With HSE06, we obtain for Sb (#194) (remark: doubtful: it relaxed to a cell whose proportions differ from the given one's by over 8%) a cell volume per atom of 26.4 Å³/atom. Measurements on Sb (P63/mmc) find a volume of 25.11 Å³/atom (diffraction).
Calculations on NaSeO2F (#11) with HSE06 yield a cell volume per atom of 15.5 Å³/atom.
With MACE-MPA-0 (machine-learned potential), we obtain for Cd6OTe5 (P3m1) a cell volume per atom of 33.6 Å³/atom.
With r2SCAN, we obtain for VMnBa2O6 (#225) (at 10 GPa) (remark: doubtful) a cell volume per atom of 11.4 Å³/atom.
Calculations on MoPt3 (Pm-3m) with MEAM (force field) yield a cell volume per atom of 14.8 Å³/atom.
Calculations on IrRh5Al8 (P2/m) (+1.5% biaxial strain in the (001) plane) with PET-OMat-S (machine-learned potential) yield a cell volume per atom of 15.2 Å³/atom.
Calculations on Bi2Ti3ScP2 (#164) (P3m1 order with 2% unlike pairs) with r2SCAN yield a cell volume per atom of 19.7 Å³/atom.
Calculations on Co2WGe2 (I4/mmm) with r2SCAN yield a cell volume per atom of 13.3 Å³/atom.
With PBEsol, we obtain for SrMg2Bi2O8 (R-3) a cell volume per atom of 13.8 Å³/atom.
With MACE-MPA-0 (machine-learned potential), we obtain for TiCr2Pd9 (P4/mmm) a cell volume per atom of 15.2 Å³/atom.
With PET-OMAD-S (machine-learned potential), we obtain for InAlHgS2Te2 (#5) a cell volume per atom of 28.6 Å³/atom.
Calculations on GaBa (#2) with HSE06 yield a cell volume per atom of 34.0 Å³/atom.
With MACE-MPA-0 (machine-learned potential), we obtain for Ga7P4Sb3 (R3m) a cell volume per atom of 24.5 Å³/atom.
With r2SCAN, we obtain for AlInCr2O8 (P-3m1) a cell volume per atom of 14.2 Å³/atom.
Calculations on GaAl7P2As6 (Pm) with PET-OMAD-S (machine-learned potential) yield a cell volume per atom of 22.2 Å³/atom.
With rSCAN, we obtain for TaHfYO6 (#163) a cell volume per atom of 13.1 Å³/atom.
Calculations on AgSbS16F6 (C2/c) (at 0.5 GPa) with r²SCAN+D3(BJ)-ATM yield a cell volume per atom of 20.9 Å³/atom. Experiment gives AgSbS16F6 (C2/c) at ambient pressure a volume of 21.92 Å³/atom (diffraction).
Calculations on Cd6S5Te (#146) with PBEsol yield a cell volume per atom of 26.2 Å³/atom.
With r²SCAN+D3(BJ), we obtain for C14H24Ge2 (#12) a cell volume per atom of 9.7 Å³/atom.
Calculations on AgCuCe2O2S2 (#11) with PBEsol yield a cell volume per atom of 16.3 Å³/atom.
With r2SCAN, we obtain for Fe2CuSi (#225) (remark: doubtful) a cell volume per atom of 11.5 Å³/atom.
With r²SCAN-L, we obtain for GaY2CaO (#123) a cell volume per atom of 20.7 Å³/atom.
Calculations on GaCrVC (#186) with PBEsol yield a cell volume per atom of 11.2 Å³/atom.
With PET-OMAD-S (machine-learned potential), we obtain for SnCdPb3Te5 (#160) (-0.8% biaxial strain in the (0001) plane) a cell volume per atom of 31.4 Å³/atom.
With PBEsol, we obtain for Al2CuCo3 (#156) a cell volume per atom of 11.7 Å³/atom.
Calculations on Ba2AgPd3Al4 (P-4m2) with r2SCAN yield a cell volume per atom of 22.0 Å³/atom.
With MS2, we obtain for NiPt2Lu (#123) a cell volume per atom of 15.3 Å³/atom.
With MACE-MPA-0 (machine-learned potential), we obtain for CuCoRu2W4 (#38) (-2% uniaxial strain along [001]) a cell volume per atom of 14.2 Å³/atom.
Calculations on GeFBr (C2/m) with rev-vdW-DF2 yield a cell volume per atom of 23.8 Å³/atom.
With PET-MAD-S 1.6 (machine-learned potential), we obtain for cristobalite-like GeSe2 (I-42d) a cell volume per atom of 28.1 Å³/atom.
With vdW-DF3-opt1, we obtain for MgSb2O6 (#162) a cell volume per atom of 11.8 Å³/atom. As measured, MgSb2O6 (P42/mnm) has a volume of 10.97 Å³/atom (diffraction).
Calculations on C7H4I2Se (P21/m) with rVV10 yield a cell volume per atom of 15.6 Å³/atom.